We ran r2SCAN meta-GGA on Tb$_{18}$RuOs$_{35}$Si$_{36}$ (C2) and found that its formation energy is -0.8 eV per atom.
When Cd$_{2}$Ga$_{2}$S$_{5}$ (R3m) is calculated with r2SCAN+rVV10, the formation energy is -0.6 eV per atom.
When CdAu$_{2}$GeTe$_{2}$S$_{2}$ (C2) is calculated with r2SCAN+rVV10, the formation energy is -0.2 eV per atom.
We ran r2SCAN meta-GGA on Ta$_{11}$Al$_{4}$ (P2/m) and found that its formation energy is -0.2 eV per atom.
We ran BEEF-vdW on ScHf5 (P-62m) and found that its formation energy is 0.0 eV per atom.
When Rh$_{2}$Pd$_{3}$ (R-3m) is calculated with r2SCAN meta-GGA, the formation energy is 0.0 eV per atom.
We ran r2SCAN meta-GGA on CuMg$_{2}$AlSe$_{4}$ (I-4) and found that its formation energy is -1.1 eV per atom.
When In$_{2}$Se (P-3m1) is calculated with r2SCAN+rVV10, the formation energy is -0.4 eV per atom.
When SrSn3Te4 (R-3m) is calculated with r2SCAN+rVV10, the formation energy is -0.7 eV per atom.
We ran r2SCAN+U on Na$_{2}$NiTiO$_{4}$ (P2/m) and found that its formation energy is -2.3 eV per atom.
When ZrMoC$_{2}$ (P6$_{3}$/mmc) is calculated with r2SCAN meta-GGA, the formation energy is -0.6 eV per atom.
When Nb$_{3}$Te$_{4}$S$_{2}$ (C2/m) is calculated with r2SCAN+D4, the formation energy is -0.8 eV per atom.
We ran r2SCAN meta-GGA on Hg3(BO3)(PO4) (Pna21) and found that its formation energy is -1.4 eV per atom.
We ran r2SCAN+rVV10 on Sr$_{2}$ZnTeO$_{6}$ (C2/m) and found that its formation energy is -2.3 eV per atom.
When Ag$_{8}$PdGa$_{7}$O$_{16}$ (C2/m) is calculated with r2SCAN meta-GGA, the formation energy is -1.3 eV per atom.
When zircon-type LuVO$_{4}$ is calculated with r2SCAN meta-GGA, the formation energy is -3.2 eV per atom.
When SiF$_{4}$ (I-43m) is calculated with r2SCAN+rVV10, the formation energy is -3.4 eV per atom.
We ran r2SCAN+U on brannerite-type ZnV$_{2}$O$_{6}$ and found that its formation energy is -2.2 eV per atom.
When ScNb$_{3}$O$_{9}$ (P2$_{1}$/m) is calculated with HSE06 hybrid DFT, the formation energy is -2.9 eV per atom.
We ran r2SCAN+rVV10 on AlGe$_{2}$Bi (I-42d) and found that its formation energy is 0.1 eV per atom.
We ran r2SCAN meta-GGA on GaSiTe (R-3m) and found that its formation energy is -0.3 eV per atom.
We ran r2SCAN meta-GGA on MnAl$_{2}$ (Immm) (no spin) and found that its formation energy is -0.1 eV per atom.
We ran r2SCAN meta-GGA on ZrMn$_{2}$ (R-3m) and found that its formation energy is -0.1 eV per atom. In experiments on ZrMn2 (P63/mmc), the formation enthalpy is -74.1 kJ/mol, or -0.256 eV/atom (powder, high-temperature direct synthesis calorimetry).
We ran r2SCAN+D4 on IO$_{3}$ (P-1) and found that its formation energy is -0.1 eV per atom.
When Li$_{3}$FeCr$_{2}$O$_{6}$ (C2/m) is calculated with r2SCAN meta-GGA, the formation energy is -2.2 eV per atom.
When stannite-type Cu$_{2}$ZnGeTe$_{4}$ is calculated with HSE06 hybrid DFT, the formation energy is -0.3 eV per atom.
When Ti2VC3 (P-3m1) is calculated with r2SCAN meta-GGA, the formation energy is -0.8 eV per atom.
We ran r2SCAN meta-GGA on AgCuGa$_{2}$O$_{4}$ (P-6m2) and found that its formation energy is -1.5 eV per atom.
We ran r2SCAN meta-GGA on PbMoO$_{2}$ (C2/m) and found that its formation energy is -1.3 eV per atom.
We ran r2SCAN meta-GGA on CaLaZnNbO6 (Pc) (no spin) and found that its formation energy is -3.0 eV per atom.
We ran HSE06 hybrid DFT on Li2Ge2O5 (Ccc2) and found that its formation energy is -1.9 eV per atom.
We ran r2SCAN+rVV10 on SrP$_{3}$ (C2/m) and found that its formation energy is -0.8 eV per atom.